DFT results

* NaLi$_2$BiI$_6$ (space group No. 146): AM05 mean atomic volume 36.0 Å³ per atom
* NbCo$_4$Al$_5$ (space group No. 123): DFT-LDA mean atomic volume 12.0 Å³ per atom
* Pb$_2$In$_2$O$_5$ (space group No. 123): MACE-MPA-0 (machine-learned potential) mean atomic volume 16.1 Å³ per atom
* CuInSn (space group P42/mmc): hybrid DFT (HSE06) mean atomic volume 21.8 Å³ per atom
* ZnHg$_3$S$_3$Te (space group No. 31): hybrid DFT (HSE06) mean atomic volume 26.4 Å³ per atom
* β-lead(IV) oxide, biaxially strained by -1.2% in the (100) plane: hybrid DFT (HSE06) mean atomic volume 13.8 Å³ per atom; vs observed: unstrained PbO2 (P42/mnm): volume = 13.88 Å³/atom (diffraction)
* magnesium aluminum oxide spinel: DFT-LDA mean atomic volume 9.3 Å³ per atom; vs observed: volume = 9.87 Å³/atom (diffraction)
* LaFe2Si2 (space group I4/mmm): DFT (r2SCAN) mean atomic volume 16.3 Å³ per atom